Calculated properties

Formula, Symmetry, System, Method, Remark, Result, experimental value
CuInTe2, I-42d, -1.5% biaxial strain in the (110) plane, GLLB-SC, -, calculated minimum vertical band gap 0.696 eV, "unstrained CuInTe2 (chalcopyrite, I-42d): band gap 0.95 eV (298 K)"
LaRu₂GeAs, "I4mm, no. 107", -, DFT-HSE06, -, electronic density of states near the Fermi level (within about 0.2 eV) 0.331 states/eV per atom; Voigt–Reuss–Hill shear modulus 85.73 GPa; polycrystalline Young's modulus (Hill) 212.2 GPa; C11 273.4 GPa; C12 98.06 GPa; C13 78.61 GPa, -
TiNb₂, "Cmmm, no. 65", -, DFT-HSE06, -, softest optical mode frequency at q = 0 (negative if unstable) 92.50 1/cm, -
LaOsSi₃, "I4mm, no. 107", "ε_biax = -3% in the (001) plane, all other strains zero", DFT-HSE06, without LO-TO splitting, highest-frequency Γ mode without LO–TO splitting 439 1/cm, -
L12-ordered Fe₃Pt, -, -, DFT-r2SCAN, -, electronic density of states near the Fermi level (within about 0.4 eV) 0.873 states/eV per atom; spin polarization near the Fermi level -73.47 %; maximum local spin moment 3.102 μ_B, ordered moment 2.7 μB (for Fe)
aluminum orthoniobate, "Cmmm, no. 65", -, SevenNet-l3i5+D3(BJ) (machine-learned potential), -, enthalpy of formation -2.72 eV per atom, -
Fr₂YInI₆, "Fm3̄m, no. 225", -, DFT-PBEsol, -, average high-frequency dielectric constant 4.433; direction-averaged n(0) 2.105; n_e − n_o 0.000, -
magnesium boronitride, "P4/mmm, no. 123", pressure: 8 GPa, DFT-r2SCAN, -, a-axis lattice constant 3.018 Å; c-axis lattice parameter 7.709 Å; volumetric mass density 2.974 g/cm3; ⟨d_NN⟩ 1.727 Å; d_min(Mg–first shell) 1.986 Å; maximum first-shell bond length around magnesium 2.200 Å, "Mg3BN3 (tetragonal, high-pressure phase): density 2.8 g/cm³ (calculated from lattice parameters)"